Calculated properties

Within r2SCAN, S2Tb2Te [Immm, no. 71] is found to have a shear modulus of elasticity of 24 GPa and an E of 63 GPa.
The (101) surface of Zr2Ag2Al [P4/mbm] was studied in r2SCAN, where its specific surface energy equals 1.5 J/m2.
indium antimonate (InSbO4) [I41md, no. 109] was studied in HSE06, where its calculated smallest valence-to-conduction band separation at the same k-point equals 2.27 eV and its bandgap calculated with spin–orbit coupling (SOC) equals 2.27 eV.
Ag3O6Re [R-3, no. 148] was studied in r2SCAN, where its maximum local moment m_max equals 0.29 μB, its saturation magnetization equals 0.18 T, its absolute DOS spin polarization at EF equals 58 % and its ferromagnetic stabilization energy relative to the lowest competing magnetic order equals 20 meV per magnetic atom.
Within LDA, GeMg2Rh [P63/mmc, no. 194] is found to have a volumetric mass density of 5.61 g/cm^3, a decomposition energy (negative if stable) of -28 meV atom⁻¹ and a total density of states (TDOS) at EF of 0.27 per eV per atom.
In the lab, WO3 (P21/c) shows a smallest direct gap of 3.5 eV (direct optical gap, photoelectrochemical). tungsten trioxide (WO3) [P-421m, no. 113] was studied in HSE06, where its calculated smallest valence-to-conduction band separation at the same k-point equals 3.37 eV.
Within r2SCAN+rVV10, Tl2TiSi3O9 [P63/m] is found to have an E_form of -2.7 eV/atom.
Within LDA, NbRuSi2 [Pnma, no. 62] is found to have a shear modulus of elasticity of 123 GPa and an E of 313 GPa.
As measured, TmPt3 (Pm-3m) has a formation enthalpy of -364.4 kJ/mol, or -0.9442 eV/atom (powder, direct synthesis calorimetry). Within r2SCAN, TmPt3 [Pm-3m] is found to have an E_form of -1.2 eV/atom.
Within r2SCAN, the (210) surface plane of Ge8OsRh15 [Pm, no. 6] (slab: large) is found to have a r2SCAN-calculated adsorption energy E_ads for H2O of -0.74 eV, a r2SCAN-calculated adsorption energy E_ads for NH3 of -1.31 eV and a r2SCAN adsorption energy difference (H2O minus NH3) of 0.58 eV.
Within r2SCAN, CsGe8La3Ni8 [P4/mmm, no. 123] is found to have an E_form of -0.6 eV/atom.
Within r2SCAN+U, Cr2Ni5O8 [Immm, no. 71] is found to have a B0 of 191 GPa.
Within r2SCAN, BaCa2O3 [P-3m1] is found to have a calculated band gap of 2.9 eV.
BeP4Zn [Pbca, no. 61] was studied in r2SCAN, where its calculated band gap equals 1.3 eV.
Within HSE06, EuTa7O19 [P321] is found to have a calculated band gap of 2.1 eV.
Within r2SCAN, the (010) surface plane of N3Re2 [Cmcm, no. 63] is found to have an E_vac − EF of 6.2 eV.
Within a hybrid's calculation of manganese's light (HSE06 ΔSCF on r2SCAN+U's structure, scaled to measurement), olivine-type Mg2S4Si is found to have an emission energy Eem of Mn²⁺ of 1.79 eV.
The (102) surface plane of GeLa6Te7 [P21, no. 4] was studied in r2SCAN, where its r2SCAN-calculated energy of nondissociative adsorption of H2 equals -0.16 eV.
Within r2SCAN, the (11-20) surface of Zn3Al5Re4O11N5 [R3m] is found to have a specific surface energy of 2.3 J/m2.
The (0001) surface of Mg2Ni3Pt [R-3m] was studied in r2SCAN, where its specific surface energy equals 1.7 J/m2.
The (001) surface plane of Cu2Se2Tl [I4/mmm, no. 139] was studied in r2SCAN, where its E_vac − EF equals 3.6 eV.
Ta2Te3 [C2/m, no. 12] was studied in HSE06, where its calculated band gap equals 0.0 eV.
Within r2SCAN, Pd2PtSe3 [P42/mbc] is found to have a volumetric mass density of 8.87 g/cm^3, a decomposition energy (negative if stable) of 7 meV atom⁻¹ and an E_coh of 3.96 eV/atom.
Experimentally, Sc2W3O12 (Pbcn) has a density of 4440 kg/m³. Within r2SCAN, Sc2W3O12 [Pbcn] is found to have a volumetric mass density of 4.43 g/cm^3, a decomposition energy (negative if stable) of -8 meV atom⁻¹ and an E_coh of 6.68 eV/atom.
Sr4As2Te [I-42d] was studied in r2SCAN+rVV10, where its E_form equals -1.6 eV/atom.
Within r2SCAN, the (110) surface plane of Ni5Sb5Ti4 [I-4, no. 82] (slab: large) is found to have a hydrogen adsorption energy calculated with the r²SCAN functional of -0.91 eV, a nitrogen adsorption energy calculated with the r²SCAN functional of -1.93 eV and a r2SCAN adsorption energy of H relative to that of N of 1.03 eV.
Within HSE06, As3Ca2Mg7P3 [P31m, no. 157] is found to have a calculated smallest valence-to-conduction band separation at the same k-point of 1.79 eV.
The (310) surface plane of A15 AuZr3 [Pm-3n, no. 223] was studied in r2SCAN, where its specific surface energy equals 1.9 J/m2.
CoPr2Ru3Si4 [P-4m2, no. 115] was studied in r2SCAN (remark: 4f moments left out), where its magnetization M equals 0.0 Bohr magnetons per atom.
Within r2SCAN+rVV10, HgMg31Se31 [P4mm, no. 99] is found to have an E_form of -1.4 eV/atom.
Ge3K4Si20 [Pm-3n, no. 223] was studied in r2SCAN, where its B0 equals 75 GPa.
BaCGe [Cmcm, no. 63] was studied in LDA, where its magnetization M equals 0.0 Bohr magnetons per atom.